Formula  Symmetry  System  Method  Remark  Result  experiment
2H-GaSb (10-10) surface  -  7.5 Å thick film  LAK  doubtful: it includes the strain energy of another functional's geometry  surface energy 0.45 J/m²  -
MoW2Si6 (001) surface  Fmmm, orthorhombic  6.8 Å thick film  LDA  -  density of states within about 0.2 eV of the Fermi level 0.699 states/eV per atom  -
K4SbP2  Cmcm, orthorhombic  -  PET-MAD-S 1.6 (machine-learned potential)  -  formation energy -0.50 eV per atom  -
HfTiSi4  P2/c  -  PBE  -  formation energy -0.52 eV per atom  -
RbKCs2S6 (010) surface  Cm, monoclinic  11.4 Å thick film  vdW-DF-cx  -  electron affinity 2.62 eV  -
CdTe (110) surface  -  9.3 Å thick film  LAK  -  ionization energy 5.53 eV  ionisation energy 5.8 eV ((110) face)
Zr2AsP3S12  Pm, monoclinic  -  r2SCAN  -  static dielectric constant 9.3  -
LuYIr6B4  P6/mmm  -  SCAN  -  density of states within about 0.4 eV of the Fermi level 0.326 states/eV per atom  -
BiNaSSe  R3m, rhombohedral  -  PET-MAD-S 1.6 (machine-learned potential)  -  bulk modulus 39 GPa  -
ordered MgS0.6Se0.4 (11-20) surface  R3m, rhombohedral  8.2 Å thick film  PBEsol  -  electron affinity 3.38 eV  -
hcp Pb  P63/mmc  -  PET-MAD-S 1.6 (machine-learned potential)  -  volume 31.3 Å³ per atom  volume 29.31 Å³/atom (diffraction)
AlSe  -  2D form  PBE0@PBE  -  electron affinity 3.31 eV  -
wurtzite InSb  P63mc  (10-10) surface, 16.2 Å film  PET-MAD-S 1.6 (machine-learned potential)  -  surface energy 0.40 J/m²  -
GaAlY4N6  R3, rhombohedral  -  PBEsol  -  volume 15.0 Å³ per atom  -
AlAuPt10P2  Pmmm, orthorhombic  neutral vacant Pt site (12-fold site), cell size N_atoms = 28  PBE  doubtful  density of states within about 0.4 eV of the Fermi level 0.459 states/eV per atom  -
MoTe2  -  2D form  HSE06  doubtful: this k-mesh is coarse for a metal  work function 4.57 eV  -